Task: estimate the B3LYP result for beryllonite (BeNaO4P) [P2_1/c].
Answer: ε∞ 2.37

Task: estimate the BLYP result for olivine LiMgO4P.
Answer: volume 10.6 Å^3/atom
Measurements on LiMgO4P (Pnma) find a volume of 10.05 Å³/atom (diffraction).

Task: estimate the optB86b-vdW result for rock-salt SY [Fm-3m].
Answer: compressional wave velocity vp 5.79 km/s, shear-wave speed 3.08 km/s and Debye temperature (ΘD) 347 K
When it is measured, the longitudinal speed of sound is 5.794 km/s (single crystal, isotropic average of ultrasonic single-crystal elastic constants), the transverse speed of sound is 3181 m/s (NaCl type, polycrystal) and the Debye temperature is 370 K (from elastic constants, calculated from measured sound velocities, sound velocity).

Task: estimate the BLYP result for wolframite NiO4W (remark: of the electrons alone, at long wavelengths).
Answer: RI 2.82 and birefringence Δn 0.188

Q: What does RPBE give for Cs2P2Se6Sn [P2_1/c] (remark: it relaxed far from the starting structure)?
A: The unit cell dimension a is 10.923 Å, the unit-cell edge length b is 14.214 Å, the unit cell dimension c is 11.715 Å and the crystallographic angle β is 95.57 deg.

Q: What does RPBE give for rock-salt CoO [Fm-3m] (remark: without LO-TO splitting)?
A: The ω_max(Γ) is 293 cm⁻¹.
In experiments on CoO (Fm-3m), the highest zone-centre phonon is 363.1 cm⁻¹ (distorted rocksalt, antiferromagnetic, single crystal, 8 K, infrared reflectivity).

Task: estimate the LAK result for L12 LuPt3.
Answer: volume 17.4 Å^3/atom
Experiment gives it a volume of 16.33 Å³/atom (diffraction).

Q: What does HSE06 give for Magnéli phase O7V4?
A: The unit cell dimension a is 5.524 Å, the unit-cell edge length b is 6.833 Å, the unit cell dimension c is 6.960 Å, the lattice angle α is 63.45 deg, the crystallographic angle β is 71.36 deg and the interaxial angle gamma is 76.34 deg.
Measurements on it find a = 5.504 Å (four-circle X-ray diffraction, on the paper's own axes).

Q: What does B3LYP give for AsI3 [R-3] (remark: it relaxed far from the starting structure)?
A: The formation energy from the elements is -0.23 eV atom⁻¹.
In the lab, it shows a formation enthalpy of -0.147 eV/atom (298 K).

Task: estimate the r2SCAN result for beta-FeNaO2.
Answer: volume 13.4 Å^3/atom
As measured, it has a volume of 13.60 Å³/atom (diffraction).

Task: estimate the PET-OMATPES (a learned potential that was trained on r²SCAN), at its own relaxed structure and not DFT's result for A15 Mo3Al [Pm-3n].
Answer: formation energy from the elements -0.24 eV atom⁻¹

Task: estimate the B3LYP result for β-Ag8Se6Sn (remark: it relaxed far from the starting structure).
Answer: calculated Eg (direct) 1.17 eV
As measured, Ag8Se6Sn (Pmn21) has a band gap of 0.82 eV.

Q: What does B3LYP give for B4C [Cm]?
A: The unit cell dimension a is 8.761 Å, the unit-cell edge length b is 5.606 Å, the unit cell dimension c is 5.060 Å and the crystallographic angle β is 118.92 deg.

Task: estimate the rev-vdW-DF2 result for L12 LaPd3 [Pm-3m].
Answer: volume 18.4 Å^3/atom
When it is measured, the volume is 18.89 Å³/atom (diffraction).

Q: What does HSE06+D3 give for CoTiO3 [R-3] (remark: D3 may have made this false; without LO-TO splitting)?
A: The ω_max(Γ) is 728 cm⁻¹.
When it is measured, the highest zone-centre phonon is 693 cm⁻¹ (ilmenite, single crystal, 300 K, polarized Raman scattering).

Q: What does revPBE, Reuss's bound, as under hydrostatic pressure give for α-IrLi2O3 [C2/m]?
A: The bulk elastic modulus is 107 GPa.
Measurements on IrLi2O3 (C2/m) find a bulk modulus of 106 GPa (single crystal, synchrotron single-crystal XRD to 3.8 GPa).